Computed values

- hexagonal NpCl3 [P6_3/m]: SevenNet-0+D3(BJ) (machine-learned potential) ΔHf -1.80 eV atom⁻¹ [measured: formation enthalpy = -904 kJ/mol, or -2.34 eV/atom (hexagonal, 298 K)]
- rhombohedral MoS2 [R-3m]: GFN1-xTB (tight binding) (remark: doubtful: it relaxed to a cell whose proportions differ from the given one's by over 8%) cell volume per atom 18.9 Å^3/atom [measured: MoS2 (R3m): volume = 17.73 Å³/atom (diffraction)]